Simulation summary

| Formula | Space group | Case | Theory | Remark | Result | measured |
|---|---|---|---|---|---|---|
| Fe5Ga | Cmmm | - | r2SCAN | - | average volume per atom 12 A^3/atom | - |
| CaSnF6 (calcium tin fluoride) | #148 | - | r2SCAN | - | average volume per atom 17 A^3/atom | - |
| Ta-Co-Ga compound TaCo3Ga2 | #164 | - | r2SCAN | - | elongation of the equilibrium crystal shape 1; flatness of the equilibrium crystal habit 1.09; ⟨γ⟩_Wulff 2.17 J/m2; nanoparticle formation energy (size 5 nm) -0.058 eV per atom; equilibrium morphology sphericity 0.93 | - |
| delafossite CuO2Sc | #166 | - | r2SCAN | - | average volume per atom 13 A^3/atom | volume = 12.75 Å³/atom (diffraction) |
| AuPSi(01-15) slab | #160 | - | r2SCAN | may be polar | surface formation energy 0.9 J/m2 | - |
| ordered Sc3Te0.5Se1.5 | #11 | - | r²SCAN+rVV10 | - | crystal density 4.77 g cm⁻³; E_compound − E_competing phases 93 meV/atom; atomization energy per atom 4.90 eV per atom; Fermi-level density of states 0.53 per eV per atom | - |
| NaNb2O4 (sodium niobium oxide) | #57 | (010) surface plane | the study of adsorption in BEEF-vdW (on RPBE's structures) | - | Bayesian error estimate for the CO adsorption energy (BEEF-vdW) 0.21 eV | - |
| Ce6TaO12 | R-3 | - | r2SCAN | - | crystal density 6.98 g cm⁻³; E_compound − E_competing phases -16 meV/atom; atomization energy per atom 7.15 eV per atom; Fermi-level density of states 0.92 per eV per atom | - |
| TaVB3 | Cmcm | - | r2SCAN | - | G-modulus 236 GPa; modulus of elasticity 563 GPa | - |
| Y5Ir19P12 (yttrium iridium phosphide) | #189 | - | r2SCAN | - | compression modulus 227 GPa | - |
| BaSr3Hf4O12 | P4/mmm | (101) surface | r2SCAN | - | surface formation energy 1.4 J/m2 | - |
| wurtzite HgS | - | - | r²SCAN+rVV10 | - | G-modulus 13 GPa; modulus of elasticity 37 GPa | - |